Simulation summary

| formula | space group | case | experiment | theory | result |
|---|---|---|---|---|---|
| CuHgTeBr | Pmma | (001) surface | - | r2SCAN+rVV10 | γ_surf 0.28 J m⁻² |
| YZr2 | P6/mmm | - | - | DFT (r2SCAN) | magnetic moment per atom 0.00 μB per atom |
| orthorhombic MoC (molybdenum monocarbide) | No. 71 | - | MoC (phase not stated): formation enthalpy -2 kcal/mol, or -0.0434 eV/atom (298 K) | DFT (r2SCAN) | E_form -0.02 eV atom⁻¹ |
| tetragonal BiPt2Nd2Pr3 | No. 121 | - | - | DFT (r2SCAN) | volumetric mass density 9.33 g/cm3; E_compound − E_competing phases 25 meV atom⁻¹; electronic DOS g(EF) 0.84 per eV per atom |
| tetragonal Ac2O2Te | No. 139 | - | - | DFT (r2SCAN) | shear elastic modulus 33 GPa; Young modulus 86 GPa |
| tetragonal Ni5Ti4Sb5(211) surface | No. 82 | no spin | - | DFT (r2SCAN) | γ_surf 1.57 J m⁻² |
| tetragonal AlPO4 (aluminum phosphate) | No. 114 | - | AlPO4 (phase not stated): optical gap 8.1 eV | DFT (r2SCAN) | computed band gap Eg 6.38 eV |
| trigonal RhSiTe | No. 164 | - | - | r2SCAN+rVV10 | volumetric mass density 6.97 g/cm3; E_compound − E_competing phases 387 meV atom⁻¹; crystal binding energy relative to isolated atoms 4.57 eV atom⁻¹; electronic DOS g(EF) 0.55 per eV per atom |
| monoclinic NbCuRb2OTe3 | No. 14 | - | - | DFT (r2SCAN) | magnetic moment per atom 0.00 μB per atom |
| monoclinic Ga8SbAs7 | No. 5 | - | - | hybrid DFT (HSE06) | computed band gap including spin-orbit coupling 1.04 eV |
| AlB2-type zirconium diboride | - | - | shear modulus 221 GPa, Young's modulus 489 GPa (ceramic, 298 K, 99.8% dense) | DFT (r2SCAN) | shear elastic modulus 239 GPa; Young modulus 540 GPa |
| tetragonal Cs3OPF6 | No. 127 | - | - | r2SCAN+rVV10 | compression modulus 25 GPa |
| tetragonal Zn2PtTa5 | No. 115 | - | - | DFT (r2SCAN) | compression modulus 198 GPa |
| monoclinic Zr3MgCeN6 | No. 11 | - | - | DFT (r2SCAN) | compression modulus 203 GPa |
| monoclinic V3GaO9 | No. 15 | - | - | hybrid DFT (HSE06) | computed minimum direct band gap 3.99 eV |
| cubic magnesium hexafluorozirconate(100) surface | - | - | - | DFT (r2SCAN) | CO adsorption energy E_ads from the exchange-correlation functional used in this trial -0.33 eV |
| orthorhombic TaSbO4 | No. 52 | - | volume 13.37 Å³/atom (diffraction) | DFT (r2SCAN) | volume per atom 13.7 A^3/atom |
| tetragonal MgSi4C3N2 | No. 119 | - | - | r2SCAN+rVV10 | volumetric mass density 3.21 g/cm3; E_compound − E_competing phases 73 meV atom⁻¹; crystal binding energy relative to isolated atoms 6.07 eV atom⁻¹ |
| triclinic Al2MgSi10O24 | No. 1 | - | - | DFT-PBEsol | compression modulus 39 GPa |
| trigonal Hf6LaCa2N9 | No. 162 | - | - | DFT (r2SCAN) | magnetic moment per atom 0.00 μB per atom |
| orthorhombic In2CdGeN4 | No. 31 | - | - | DFT (r2SCAN) | E_form -0.11 eV atom⁻¹ |
| ZrO2 | Pbcn | - | ZrO2 (P21/c): volume 11.74 Å³/atom (diffraction) | DFT (r2SCAN) | volume per atom 12.4 A^3/atom |
| Sr6Nb2O11 | P1 | - | - | r2SCAN+rVV10 | magnetic moment per atom 0.00 μB per atom |
| orthorhombic NiMoO4 (nickel molybdate) | No. 63 | (112) surface | - | r2SCAN+U+rVV10 | semilocal ionization energy 8.22 eV; electron affinity χ from a semilocal functional 4.63 eV |